First-principles data

Task: estimate the DFT (PBE) result for hexagonal Lu2O3.
Answer: unit cell dimension a 3.564 Å, c-axis lattice parameter 5.763 Å, theoretical density 10.42 g/cm3, mean nearest-neighbour (NN) spacing 2.217 Å, minimum distance from Lu to its nearest neighbors 2.143 Å and maximum distance from Lu to its first-shell neighbors 2.514 Å
Experimentally, Lu2O3 (phase not stated) has a density of 9.42 g/cm³ (cubic).

Q: What does DFT (PBE) give for ordered Ge0.25Si0.75C (Cm, no. 8) ((001) in-plane biaxial strain of +1%)?
A: The unit cell dimension a is 9.985 Å, the lattice parameter b is 2.892 Å, the c-axis lattice parameter is 6.670 Å, the theoretical density is 3.683 g/cm3, the mean nearest-neighbour (NN) spacing is 1.812 Å and the minimum distance from C to its nearest neighbors is 1.522 Å.

Q: What does DFT (PBEsol) give for Al2GaSb3 (Cm, no. 8)?
A: The unit cell dimension a is 7.532 Å, the lattice parameter b is 13.05 Å, the c-axis lattice parameter is 7.533 Å, the theoretical density is 4.653 g/cm3, the mean nearest-neighbour (NN) spacing is 2.657 Å and the conventional unit-cell parameter β is 109.4 deg.

Q: What does DFT (r2SCAN) give for La3O6Y (Pm, no. 6) ((001) in-plane biaxial strain of -1%)?
A: The unit cell dimension a is 5.985 Å, the lattice parameter b is 3.839 Å, the c-axis lattice parameter is 6.777 Å, the theoretical density is 6.416 g/cm3, the mean nearest-neighbour (NN) spacing is 2.350 Å and the minimum distance from Y to its nearest neighbors is 2.244 Å.

Task: estimate the DFT (PBEsol) result for Bi2Se (I41/amd, no. 141) (+1% strain applied along the [001] axis).
Answer: unit cell dimension a 8.141 Å, c-axis lattice parameter 5.678 Å, theoretical density 8.771 g/cm3, mean nearest-neighbour (NN) spacing 2.946 Å, minimum distance from Bi to its nearest neighbors 2.946 Å and maximum distance from Bi to its first-shell neighbors 3.209 Å

Q: What does DFT (r2SCAN) give for BiCsF4 (R-3m, no. 166) (external pressure of 3 GPa)?
A: The unit cell dimension a is 4.128 Å, the c-axis lattice parameter is 22.92 Å, the theoretical density is 6.156 g/cm3, the mean nearest-neighbour (NN) spacing is 2.400 Å, the minimum distance from Cs to its nearest neighbors is 2.869 Å and the maximum distance from Cs to its first-shell neighbors is 2.869 Å.

Task: estimate the DFT (PBE) result for ordered Ge1.5Si1.5N4 (R3, no. 146) ((0001) in-plane biaxial strain of -1%).
Answer: unit cell dimension a 9.351 Å, c-axis lattice parameter 5.828 Å, theoretical density 4.675 g/cm3, mean nearest-neighbour (NN) spacing 1.767 Å, minimum distance from N to its nearest neighbors 1.736 Å and maximum distance from N to its first-shell neighbors 1.869 Å

Q: What does DFT (PBEsol) give for Co4N (Pm-3m)?
A: The unit cell dimension a is 3.669 Å, the theoretical density is 8.394 g/cm3, the mean nearest-neighbour (NN) spacing is 1.987 Å, the minimum distance from N to its nearest neighbors is 1.835 Å and the maximum distance from N to its first-shell neighbors is 1.835 Å.
When Co4N (Pm-3m) is measured, a = 3.738 Å.

Task: estimate the DFT (PBEsol) result for Au (Fm-3m, no. 225) (external pressure of 4 GPa).
Answer: unit cell dimension a 4.051 Å, theoretical density 19.67 g/cm3, mean nearest-neighbour (NN) spacing 2.865 Å, minimum distance from Au to its nearest neighbors 2.865 Å, maximum distance from Au to its first-shell neighbors 2.865 Å and (V − V0)/V0 -2.135 %
When Au (fcc, Fm-3m) at ambient pressure is measured, a = 4.079 Å (298 K, X-ray diffraction) and the density is 19.32 g/cm³ (273 K).

Q: What does DFT (PBEsol) give for tetragonal zircon BiO4V (I41/amd, no. 141) (external pressure of 3 GPa)?
A: The unit cell dimension a is 7.232 Å, the c-axis lattice parameter is 6.388 Å, the theoretical density is 6.441 g/cm3, the mean nearest-neighbour (NN) spacing is 1.818 Å, the minimum distance from O to its nearest neighbors is 1.712 Å and the maximum distance from O to its first-shell neighbors is 1.712 Å.
As measured, BiO4V (dreyerite, I41/amd) at ambient pressure has a density of 6.25 g/cm³ (X-ray). As measured, BiO4V (dreyerite, zircon type, I41/amd) at ambient pressure has a = 7.303, c = 6.458 Å.

Task: estimate the DFT (PBE) result for CrFeO3 (R-3, no. 148).
Answer: unit cell dimension a 5.028 Å, c-axis lattice parameter 13.73 Å, theoretical density 5.166 g/cm3 and mean nearest-neighbour (NN) spacing 1.941 Å
Experimentally, CrFeO3 (R-3c) has a density of 5 g/cm³.

Task: estimate the DFT (PBEsol) result for Mg3Zn2S5 (I4/mmm).
Answer: unit cell dimension a 3.620 Å, c-axis lattice parameter 25.59 Å, theoretical density 3.605 g/cm3 and mean nearest-neighbour (NN) spacing 2.541 Å